First-principles data

beta-NbPt3 was studied in r2SCAN-L, where its lattice constant a equals 4.929 Å, its lattice constant b equals 5.605 Å, its lattice constant c equals 9.403 Å and its cell angle β equals 100.61 degrees. In experiments on it, b = 5.537 Å (on the paper's own axes).
tetragonal BaCuTeF (P4/nmm, #129) was studied in r2SCANh, where its lattice constant a equals 4.422 Å and its lattice constant c equals 9.417 Å. Measurements on it find a = 4.43, c = 9.371 Å (cell quoted from ICSD entry 245624).
cubic sodium molybdate was studied in HSE06+D3, where its lattice constant a equals 8.981 Å. When it is measured, a = 9.108 Å (spinel, 298 K).
Within vdW-DF-cx, tetragonal SrCu2O2 (I4_1/amd, #141) is found to have a lattice constant a of 5.413 Å and a lattice constant c of 9.831 Å. As measured, it has a = 5.48 Å (single crystal, X-ray diffraction).